Calculations on Hg$_{2}$Pb$_{2}$SSe$_{3}$ (R3m) with HSE06 yield a formation energy per atom of -0.3 eV/atom.
With r2SCAN+D3(BJ), we obtain for NbTiSe (P4/nmm) a mean density of states in a window of roughly ±0.2 eV centred on E$_{F}$ of 0.572 states/eV per atom.
Calculations on Au$_{2}$Cs$_{4}$AsP (Amm2) (uniaxially strained by -0.8% along [100]) with TASK yield a direction-averaged hole mass m$_{h}$ (harmonic mean) of 1.146 m0.
With PBEsol, we obtain for MnP-type vanadium monosulfide a theoretical band gap of 0.0 eV.
With LDA, we obtain for Fe$_{4}$ReV (F-43m) (biaxially strained by +2% in the (001) plane, cell otherwise fixed) a ΔE vs. the undeformed cell of 18.94 meV per atom and a mean biaxial stress (tension positive) of 13.08 GPa.
Calculations on Co2AgPd (P21/m) (on the lattice of Co2NiPd) with r2SCAN yield a theoretical band gap of 0.0 eV.
With DD-r2SCANH, we obtain for PbHfZn$_{2}$O$_{6}$ (R3) a theoretical lowest direct bandgap of 2.937 eV.
With MACE-MPA-0 (machine-learned potential), we obtain for ZrHf$_{5}$Sc$_{2}$N$_{8}$ (I4/mmm) (-2% equibiaxial strain in (110)) a ΔE vs. the undeformed cell of 17.73 meV per atom and a mean biaxial stress (tension positive) of -12.91 GPa.
With DD-RSH-CAM, we obtain for NbNO$_{2}$F$_{6}$ (C2/m) (with the lattice vectors of VNO$_{2}$F$_{6}$) a theoretical band gap of 10.0 eV.
Calculations on a two-dimensional (2D) nanosheet of ordered InSe$_{0.5}$S$_{0.5}$ with HSE06@PBE (remark: doubtful) yield an ionization potential of 6.5 eV.
Calculations on BeNaKGeCl$_{6}$ (R3) with DD-r2SCANH yield a theoretical lowest direct bandgap of 7.221 eV.
Calculations on Ag$_{3}$TiZr$_{2}$ (P4/mmm) (with the lattice vectors of Zr$_{2}$TiZn$_{3}$) with r2SCAN yield an average nearest-neighbor distance ⟨d$_{NN}$⟩ of 2.795 Å and an avg. 1NN shell distance (Ag site) of 2.958 Å.
Calculations on MnNi2In3 (P4/mmm) (at 4.5 GPa) with PBEsol yield a cell length a of 3.026 Å, a unit-cell edge length c of 9.800 Å, a mass density of 9.566 g cm⁻³, an average nearest-neighbor distance ⟨d$_{NN}$⟩ of 2.673 Å, a d$_{min}$(In–first shell) of 2.652 Å and a longest In–neighbour distance in the first coordination sphere of 3.146 Å.
Calculations on In$_{2}$Ag$_{2}$STe$_{3}$ (C2) (external pressure of 3 GPa) with r2SCAN yield a theoretical band gap of 0.9 eV.
Calculations on CsCl-type thallium bromide (Pm-3m) with GW (G0W0@HSE06) yield a theoretical lowest direct bandgap of 3.485 eV. Measurements on it find a smallest direct gap of 3.05 eV (optical).
With LDA, we obtain for PbSrSSe (R3m) a formation energy per atom of -1.5 eV/atom.
With PBEsol, we obtain for Cu$_{7}$Nb (Fm-3m) a lowest zone-centre optic mode frequency (negative when imaginary) of 62.99 1/cm.
With HSE06, we obtain for Cs2Sr2PAs (P4mm) an elastic stiffness c33 of 32.55 GPa, an elastic stiffness c44 of 4.30 GPa, a Voigt-Reuss-Hill Poisson ratio ν$_{VRH}$ of 0.304, a polycrystalline longitudinal sound velocity of 2.884 km/s, a speed of sound (shear waves, polycrystal) of 1.530 km/s and a Debye temperature from elastic constants of 148.4 K.
Calculations on Te$_{3}$As$_{4}$ (R-3m) (uniaxially strained by -3% along [0001]) with rev-vdW-DF2 yield an average volume per atom of 26 A^3/atom.
With vdW-DF3-opt2, we obtain for ScBaSiF (P4/nmm) a formation energy per atom of -1.8 eV/atom.
Calculations on Al$_{5}$Cu$_{3}$NiCo (Cm) with LDA yield a mean density of states in a window of roughly ±0.2 eV centred on E$_{F}$ of 0.355 states/eV per atom.
Calculations on Al$_{3}$In$_{4}$N$_{2}$As$_{5}$ (R3m) with GFN1-xTB (tight binding) yield an average volume per atom of 21 A^3/atom.
With HSE06, we obtain for ZrUCsTe$_{5}$ (Pmma) ([001]–[010] shear strain: +2.25%) a theoretical band gap of 0.0 eV.
Calculations on AgK$_{2}$F$_{3}$ (P-3m1) with PBEsol0 yield an average volume per atom of 17 A^3/atom.